CuHgInTe3 [Cm]
functional: B3PW91
calculated min. direct gap: 0.744 eV

monoclinic HfO2
functional: DD-PBE0
calculated min. direct gap: 6.053 eV
lab value: smallest direct gap = 5.61 eV (monoclinic, powder, 300 K, diffuse reflectance)

InGa6Sb7 [R3m, No. 160]
functional: HSE06
calculated min. direct gap: 0.455 eV

Tl3VO4 [Imm2, No. 44]
functional: MN12-SX
calculated min. direct gap: 3.752 eV

In6NP2As3 [P3m1, No. 156], +2% (0001) biaxial strain
functional: LC-ωPBE
calculated min. direct gap: 3.953 eV
strain energy: 9.954 meV/atom
mean in-plane normal stress in the tension-positive convention: 3.257 GPa

LiYPdSn [F-43m, No. 216]
functional: HSE12s
calculated min. direct gap: 0.947 eV

KRb3Sr4Bi4 [I4mm], +1.2% biaxial strain in the (001) plane
functional: SCAN
calculated min. direct gap: 1.019 eV

BaS2O6 [R3, No. 146]
functional: HSE06+D3(BJ)
calculated min. direct gap: 7.301 eV
harmonic mean of the directional hole effective masses: 1.874 m_0
G_VRH: 4.48 GPa
VRH Young's modulus: 11.56 GPa
second-order elastic constant C11: 27.56 GPa
second-order elastic constant C12: 21.27 GPa

In3Ga4P4As3 [R3m, No. 160]
functional: HSE12s
calculated min. direct gap: 0.847 eV
harmonic mean of the directional hole effective masses: 0.211 m_0

CdSbP [I212121, No. 24], cell parameters taken from CdAsP
functional: SCAN
calculated min. direct gap: 0.993 eV

BiRhI6 [C2]
functional: HSE06+D3(BJ)
calculated min. direct gap: 2.005 eV

ordered Rb0.5Na0.5CdP [P4mm, No. 99], cell parameters taken from RbNaMg2P2
functional: GGA-PBEsol
calculated min. direct gap: 0.303 eV